DFT results

Compound  Symmetry  Case  Theory  Remark  V/N [A^3/atom]  experiment
Li$_2$ThBi$_2$  No. 164  -  GGA-PBEsol  -  28  -
In$_2$AlNSb$_2$  No. 22  -  GGA-PBEsol  -  21  -
AcAgTeO6  P312  -  GGA-PBEsol  -  15  -
V$_6$MoFe  No. 123  biaxial ε$_∥$ = +1.6%, (001) plane  PET-OMat-S (machine-learned potential)  -  13  -
C$_{16}$H$_{11}$BrO  No. 14  at 3 GPa  HSE06+D3  -  9  C16H11BrO (P21/c) at ambient pressure: volume = 10.64 Å³/atom (153 K, diffraction)
Ga$_2$STe$_2$  No. 12  -  MACE-MPA-0+D3(BJ) (machine-learned potential)  -  30  -
Ba$_2$ZnAsSb  No. 36  -  GGA-PBEsol  -  33  -
BaY$_2$Se$_3$  No. 164  P3m1 configuration, 33% heteroatomic pairs  GGA-PBEsol  -  26  -
InGaSe2  Fd-3m  -  GGA-PBEsol  -  22  -
Co$_2$Pb$_5$  No. 166  -  r2SCAN meta-GGA  -  24  -
C4H5NO4S  P-1  -  PET-MAD-S 1.6+D3(BJ) (machine-learned potential)  -  10  volume = 10.29 Å³/atom (150 K, diffraction)
zirconium(IV) telluride  No. 186  uniaxial strain ε = +2.4% along [11$\bar{2}$0]  r²SCAN+D3(BJ)  -  32  -
Ni$_2$CuIn$_2$  No. 164  biaxial ε$_∥$ = +1.5%, (0001) plane  r2SCAN meta-GGA  -  16  -
Sc5SeP4  R-3m  -  GGA-PBEsol  -  18  -
Zr$_6$C  No. 162  -  GGA-PBEsol  -  20  -
Hf2Zr4FeSn2  Amm2  -  MACE-MPA-0 (machine-learned potential)  doubtful: it relaxed to a cell whose proportions differ from the given one's by over 8%  21  -
Ca3Al3Si2TaO14  P321  -  r²SCAN-L  -  12  -
YPd$_2$Al  No. 194  -  HSE06 hybrid DFT  -  19  -
Li$_2$AgAsI$_6$  No. 148  -  HSE06 hybrid DFT  -  32  -
barium sulphide  No. 194  -  HSE06 hybrid DFT  -  32  BaS (Fm-3m): volume = 32.58 Å³/atom (diffraction)
C$_7$H$_{11}$NO$_5$  No. 2  -  HSE06+D3(BJ)  -  9  volume = 9.05 Å³/atom (295 K, diffraction)
Pb$_2$ZrSnO$_6$  No. 25  biaxial ε$_∥$ = +1%, (001) plane  r2SCAN meta-GGA  -  14  -
C$_{10}$H$_6$Te$_2$  No. 2  at 0.5 GPa  rVV10  -  12  C10H6Te2 (P-1) at ambient pressure: volume = 13.11 Å³/atom (298 K, diffraction)
CaNi$_5$Se$_6$  No. 12  -  PET-OMat-S (machine-learned potential)  -  17  -
Ti$_4$Ni$_2$Si$_3$Ge  No. 38  -  HSE06 hybrid DFT  -  14  -
Zr$_4$WC$_4$  No. 87  -  HSE12s  -  13  -
CsZnP  No. 187  uniaxial strain ε = -0.8% along [1$\bar{1}$00]  r²SCAN+D3(BJ)  -  28  -
Ba₂FePbS₆  P4/mmm, no. 123  -  BLYP  -  28  -
GaBiO  R-3m  -  r²SCAN+rVV10  -  18  -
C20H17ClN2O4  P1  -  MACE-MPA-0+D3(BJ) (machine-learned potential)  doubtful: it relaxed to a cell whose proportions differ from the given one's by over 8%  10  volume = 10.29 Å³/atom (296 K, diffraction)
cesium hexachlorostannate(IV)  No. 139  initial space group P21/c  GGA-PBEsol  -  31  Cs2SnCl6 (Fm-3m): volume = 30.77 Å³/atom (diffraction)
LaTa2Si2C  P4/mmm  -  GGA-PBEsol  -  17  -